strontium manganite (space group C2/c)
functional: r2SCAN+U
maximum sphere-projected spin moment: 2.52 μ_B
total energy of the lowest non-AM ordering minus that of the lowest AM ordering: -1.9 meV per magnetic atom
measured: SrMnO3 (Pm-3m): ordered moment = 2.6 μB (for Mn, 77 K, neutron diffraction)

La2PtAu (space group P21/m)
functional: r2SCAN
Im ε$_{inter}$ at ħω = 3 eV: 9.4
Im ε$_{inter}$ at ħω = 5 eV: 6.9

MgPSeS$_2$ (space group C2/m)
functional: r2SCAN+rVV10
hole effective mass at 2° from the a axis: 0.64 mₑ
hole mass along the b-axis: 0.80 mₑ
effective mass of holes at 2° to the ab-plane normal: 8.0 mₑ

Hf4CuGa3 (space group Pmm2)
functional: r2SCAN
volume-normalised absorption cross-section of a small spherical particle in water over 400–700 nm: 20 μm²/μm³
volume-normalised absorption cross-section of a small spherical particle in water over 700–1350 nm: 6.7 μm²/μm³

AmBaF$_5$ (space group C2/c)
functional: r2SCAN
minimum americium–fluorine bond distance d$_{min}$: 2.35 Å
minimum barium–fluorine bond distance d$_{min}$: 2.70 Å

In$_3$Pt$_{12}$Hf (space group P4/mmm)
functional: r2SCAN
⟨q$_{Bader}$⟩(Hf): 2.01 e
⟨q$_{Bader}$⟩(Pt): -0.45 e
⟨q$_{Bader}$⟩(In): 1.13 e

Rb2AcScS4 (space group P2/m)
functional: r2SCAN+rVV10
conduction-band effective mass along b: 0.54 mₑ
electron effective mass along a direction 15° from [101]: 0.82 mₑ
electron effective mass along a direction 9° from [10$\bar{1}$]: 1.3 mₑ

La$_3$AtO$_7$ (space group Cmcm)
functional: r2SCAN
electron mass parallel to the c-axis: 0.63 mₑ
conduction-band effective mass along b: 14 mₑ
effective mass of electrons along the crystallographic a axis: 21 mₑ

Ag$_4$PdSr (space group P$\bar{6}$m2)
functional: r2SCAN
real part of the relative permittivity at 633 nm: -10
ε$_2$ at 633 nm: 6.0

ZnIr$_3$Y$_2$ (space group R$\bar{3}$m), 193Ir Mössbauer effect
functional: r2SCAN
δ$_{IS}$ (Ir, rel. to Ir metal): 0.69 mm/s

Sn$_2$AlAgSr (space group I$\bar{4}$m2)
functional: r2SCAN
worst-axis ρ$_{0λ}$: 39.3 ×10⁻¹⁶ Ω m²

Ho$_3$DyLi$_4$S$_8$ (space group R$\bar{3}$m)
functional: r2SCAN
minimum holmium–sulfur bond distance d$_{min}$: 2.72 Å
minimum lithium–sulfur bond distance d$_{min}$: 2.72 Å
minimum dysprosium–sulfur bond distance d$_{min}$: 2.73 Å